DFT results

| compound | space group | case | method | remark | result | expt. |
|---|---|---|---|---|---|---|
| NaMoGa2F6 | Fm-3m | - | HSE06 | - | ρ_calc 3.959 g/cc; mean distance to the closest neighbouring atom 2.257 Å; unit-cell parameter a 8.549 Å; average distance from the Ga site to its 12 nearest neighbors 3.024 Å | - |
| PtAu2Al | I4/mcm | - | HSE06 | - | near-Fermi-level density of states (DOS, window half-width ≈ 0.4 eV) 0.314 states/eV per atom | - |
| TaCuSi2 | P4/nmm | - | HSE06 | - | formation enthalpy -0.4 eV atom⁻¹ | - |
| L10 PtMn | - | ε_biax = +2.25% in the (110) plane, all other strains zero | PBEsol+DMFT | - | max. long-lived d moment (PM state) 4.014 Bohr magnetons; largest instantaneous d-electron local moment 4.107 Bohr magnetons | - |
| TaZnGe2 | P4/mmm | - | WC | - | near-Fermi-level density of states (DOS, window half-width ≈ 0.2 eV) 0.443 states/eV per atom; average Fermi velocity 7.620 10⁵ m/s | - |
| ScAlN2 | P4/nmm | - | HSE06 | - | unit-cell parameter a 3.074 Å; unit cell dimension c 8.425 Å; ρ_calc 4.169 g/cc; mean distance to the closest neighbouring atom 2.004 Å; minimum first-shell distance around Al 1.920 Å; longest Al bond length in the first coordination shell 2.174 Å | - |
| RbAgMgCl4 | I4mm | lattice fixed to that of RbKMgCl4 | r²SCAN | - | lowest zone-centre optic mode frequency (negative when imaginary) -66.76 cm⁻¹; orientationally averaged electronic relative permittivity εr,∞ 2.818; mean long-wavelength refractive index 1.679; birefringence (ne − no) 0.042 | - |
| Ti4RhPd | P4/mmm | - | r²SCAN | without LO-TO splitting | top zone-centre optical mode 329 cm⁻¹ | - |
| VMo3 | Immm | - | HSE06 | without LO-TO splitting | top zone-centre optical mode 303 cm⁻¹ | - |
| Ga2S2Te | Cc | +3% uniaxial strain along [100] | PET-MAD-S 1.6 (machine-learned potential) | without LO-TO splitting | top zone-centre optical mode 379 cm⁻¹ | - |
| MgHg3S2Te2 | R3m | - | MACE-MPA-0 (machine-learned potential) | without LO-TO splitting | top zone-centre optical mode 258 cm⁻¹ | - |
| W | Pm-3n | (001) biaxial strain, ε = -1.5% | spline MEAM (force field) | - | volume per atom 16 Å³/atom | unstrained W (Pm-3n): volume = 16.42 Å³/atom (diffraction) |
| FeGa2Te4 | P-42m | -3.6% axial strain in the [001] direction | HISS | not the ground state | magnetic moment 0.6 μ_B/atom | - |
| ZrNiSi | I4/mmm | - | GGA-PBEsol | - | calculated E_gap 0.0 eV | - |
| Ca4Cd4Si3Ge | I4mm | - | HSE06 | doubtful | near-Fermi-level density of states (DOS, window half-width ≈ 0.4 eV) 0.144 states/eV per atom | - |
| RbNa2BN2 | I4/mmm | lattice fixed to that of KNa2BN2 | SCAN | - | calculated E_gap 2.8 eV | - |